DFT results

Compound & Space group & Case & experimental value & Functional & Remark & Result \\
\hline
MoO$_{3}$ & Pc & - & MoO3 (orthorhombic alpha-MoO3, Pnma): smallest direct gap 3.2 eV (nanostructure, diffuse reflectance spectroscopy) & HSE06 & - & theoretical min. direct gap 3.75 eV \\
Ba2CuO2Br & R-3m & - & - & HSE06 & - & theoretical min. direct gap 3.86 eV \\
CsRbAu & Cmcm & wavelength: 555, thickness: 200 & - & PBEsol, for the best-conducting or the mean polarisation & above a zero of ε1 at 0.77 eV that is too damped to count & E$_{pl}$ of the lowest plasmon mode (best-conducting or average polarization) 4.15 eV \\
LaRh$_{3}$Ga$_{2}$ & P6/mmm & - & - & r2SCAN+rVV10, from the Fermi surface & - & average plasma frequency 5.42 eV \\
rocksalt YbS & Fm$\bar{3}$m & - & volume 22.87 Å³/atom (diffraction) & HSE06 & - & cell volume per atom 23.2 Å3/atom \\
ordered SrZnSb$_{0.5}$P$_{1.5}$ & Imm2 & - & - & r²SCAN & - & theoretical band gap E$_{g}$ 0.00 eV \\
Sc$_{2}$Zr$_{3}$Sb$_{3}$ & P6$_{3}$/mcm & - & - & PBEsol & - & cell volume per atom 21.5 Å3/atom \\
CdHfF$_{6}$ & R$\bar{3}$ & - & - & r²SCAN & - & magnetization M 0.00 μ_B/atom \\
LiMgH3 & R3c & - & - & r²SCAN & - & piezoelectric d coefficient for hydrostatic loading 5.1 pC/N; minimum principal converse piezoelectric coefficient d with the field along the polar axis 1.5 pC/N; highest piezoelectric charge constant in shear 1.1 pC/N; highest piezoelectric coupling k² for thickness-shear vibration 0.0 % \\
Sr$_{3}$TeO$_{4}$Br$_{2}$ & Amm2 & - & - & r²SCAN & - & heat of formation -2.45 eV per atom \\
Ca2Mg(BO3)2 & C2/m & - & - & r²SCAN & - & ρ 3.24 g/cc; E$_{hull}$ (compound itself excluded from the hull) 7 meV atom⁻¹; E$_{coh}$ 6.26 eV per atom \\
GeP4Br4 & F-43m & - & - & r2SCAN+rVV10 & - & heat of formation -0.26 eV per atom \\
TaVO5 & Pnma & - & - & r²SCAN & - & heat of formation -2.83 eV per atom \\
LiSnN & P6$_{3}$mc & - & - & r2SCAN+rVV10 & - & magnetization M 0.00 μ_B/atom \\
K$_{2}$Ge(OH)$_{6}$ & R$\bar{3}$ & - & - & the Bethe-Salpeter equation (on r2SCAN's bands) & - & total oscillator strength density of the lowest-lying bright exciton 1.68 per nm³; singlet–triplet exchange splitting of the lowest exciton 263.1 meV; oscillator strength of the first bright exciton along its strongest polarization direction 5.0 per nm³; S$_{1}$ exciton binding energy (BSE) 0.960 eV; E(first bright exciton) − E(S$_{1}$) 131 meV; E(first non-dark singlet) − E(S$_{1}$) 131 meV \\
herzenbergite (SnS) & - & - & hole mass 0.95 m_e (orthorhombic, density-of-states) & r2SCAN, averaged at 300 K & - & average effective mass of holes 0.73 m₀ \\
delta-WC & - & - & WC (fcc, Fm-3m): superconducting temperature 10 K & anisotropic Eliashberg theory in PBEsol & - & superconducting transition temperature from anisotropic Eliashberg theory 0.0 K \\
KZnAl$_{3}$Ge & Cmcm & wavelength: 633, thickness: 10 & - & PBE, from the optical spectrum & - & intraband plasma frequency 4.55 eV \\
MgCdSn2O6 & Amm2 & - & - & HSE06 & - & magnetization M 0.00 μ_B/atom \\
NiAs-type VP & - & - & - & r2SCAN+rVV10 & - & magnetization M 0.00 μ_B/atom \\
LiAlF$_{4}$ & P3$_{1}$21 & - & - & r2SCAN+rVV10 & - & magnetization M 0.00 μ_B/atom \\
K$_{2}$Lu$_{3}$Zn$_{5}$Ge$_{5}$ & P3m1 & - & - & r²SCAN & - & magnetization M 0.00 μ_B/atom \\
NbNiSi & Pnma & - & - & r²SCAN & - & ρ 7.43 g/cc; E$_{hull}$ (compound itself excluded from the hull) -47 meV atom⁻¹; E$_{coh}$ 6.01 eV per atom; electronic density of states at the Fermi level N(E$_{F}$) 0.61 per eV per atom \\
Hg2WO4 & C2/c & - & - & r²SCAN & - & ρ 7.35 g/cc; E$_{hull}$ (compound itself excluded from the hull) 92 meV atom⁻¹; E$_{coh}$ 4.30 eV per atom \\
BaSrZnWO$_{6}$ & F$\bar{4}$3m & - & - & r2SCAN+rVV10 & - & heat of formation -2.76 eV per atom \\
LuThRh$_{8}$B$_{8}$ & P$\bar{4}$m2 & - & - & PBEsol & - & fully quasi-harmonic average linear thermal expansivity at 300 K using the PBEsol functional 7.7 10⁻⁶/K; degree of compensation of positive thermal expansion by NTE modes at T = 300 K, calculated with PBEsol 0.0 % \\
LiPd$_{2}$H$_{2}$ & P$\bar{3}$m1 & - & - & r²SCAN & - & ρ 7.51 g/cc; electronic density of states at the Fermi level N(E$_{F}$) 0.197 per eV per atom \\
AgPO$_{3}$ & P2$_{1}$2$_{1}$2$_{1}$ & gap: HSE06, wavelength: 1550, thickness: 500 & - & r2SCAN+rVV10 with independent particles and HSE06's gap, at 1550 nm & - & refractive index n at 1550 nm (below the direct band gap) 1.76; double refraction at 1550 nm (if that is longer than the direct-gap wavelength) 0.018 \\
K3NbO4 & Pmn21 & - & - & r²SCAN & - & static relative permittivity 5.1 \\
KLaZr$_{2}$O$_{6}$ & Cm & - & - & r²SCAN & - & cell volume per atom 13.9 Å3/atom \\
aluminate sodalite Cd$_{4}$Al$_{6}$O$_{12}$Te & - & - & - & HSE06 & - & theoretical band gap E$_{g}$ 3.87 eV \\
perovskite LiNiH$_{3}$ & - & - & - & r²SCAN & - & ρ 3.43 g/cc; E$_{hull}$ (compound itself excluded from the hull) -21 meV atom⁻¹; E$_{coh}$ 2.93 eV per atom; electronic density of states at the Fermi level N(E$_{F}$) 0.14 per eV per atom \\